DFT results

rVV10 gives WMo$_3$O$_{12}$ [Pm] (+2.4% biaxial strain in the (001) plane) (remark: without LO-TO splitting) an ω$_{max}$(Γ) of 1002 cm^-1.
PBE gives NbGa$_3$ [I4/mmm] (at 15 GPa) (remark: without LO-TO splitting) an ω$_{max}$(Γ) of 281 cm^-1.
r2SCAN gives In$_3$Al$_2$As$_4$Sb [Cm] (remark: without LO-TO splitting) an ω$_{max}$(Γ) of 348 cm^-1.
r2SCAN predicts that TiW [Pm-3m] (remark: without LO-TO splitting) has an ω$_{max}$(Γ) of 248 cm^-1.
r2SCAN+rVV10 gives 1T-TiSe2 [P-3m1] (-2.4% biaxial strain in the (0001) plane) (remark: without LO-TO splitting) an ω$_{max}$(Γ) of 323 cm^-1.
MACE-MPA-0 (machine-learned potential) gives Ba2RuSnO6 [Fm-3m] (remark: without LO-TO splitting) an ω$_{max}$(Γ) of 640 cm^-1.
PET-OMat-S (machine-learned potential) gives Al5Sb4Bi [R3m] (remark: without LO-TO splitting) an ω$_{max}$(Γ) of 315 cm^-1.
SevenNet-l3i5 (machine-learned potential) gives WPbSi$_2$O$_8$ [Pmmm] (remark: without LO-TO splitting) an ω$_{max}$(Γ) of 847 cm^-1.
r2SCAN predicts that molybdenum phosphide (MoP) [I4$_1$md] (on the lattice of TaP) (remark: without LO-TO splitting) has an ω$_{max}$(Γ) of 400 cm^-1. Experiment gives unstrained MoP (P-6m2) a highest zone-centre phonon of 409 cm⁻¹ (single crystal, Raman at room temperature).
PBEsol gives rock-salt InN [Fm-3m] (on the lattice of ScN) (remark: without LO-TO splitting) an ω$_{max}$(Γ) of 396 cm^-1. When InN (F-43m) is measured, the highest zone-centre phonon is 457 cm⁻¹ (film, Raman scattering).
PBEsol predicts that wurtzite gallium nitride [P6$_3$mc] (remark: without LO-TO splitting) has an ω$_{max}$(Γ) of 677 cm^-1. As measured, it has a highest zone-centre phonon of 692 cm⁻¹ (300 K, inelastic x-ray scattering).
MACE-MPA-0 (machine-learned potential) predicts that CsLi$_6$BiO$_6$ [R-3m] (remark: without LO-TO splitting) has an ω$_{max}$(Γ) of 551 cm^-1.